Experimentally, IrSbTe (P213) has a density of 11.2 g/cm³ (pyrite type, 298 K, ordered, X-ray density). r²SCAN predicts that IrSbTe (space group P2_13) has a density of 10.94 g/cm³, an energy above competing phases of -89 meV/atom and a cohesive energy of 4.46 eV/atom.
r²SCAN gives GdNi4Au (space group F-43m) a shear modulus of 66.5 GPa and a Young's modulus of 175 GPa.
As measured, BaLa2MnS5 (I4/mcm) has an ordered moment of 4.21 μB (for Mn, at 7 K, by neutron diffraction, on a powder). r²SCAN gives BaLa2MnS5 (space group I4/mcm) a largest atomic moment of 3.99 μB, a magnetisation of 0.00 T and a lead of parallel spins over the best other order of -25 meV per magnetic atom.
r²SCAN gives EuNbB4 (space group Cmmm) a bulk modulus of 182 GPa.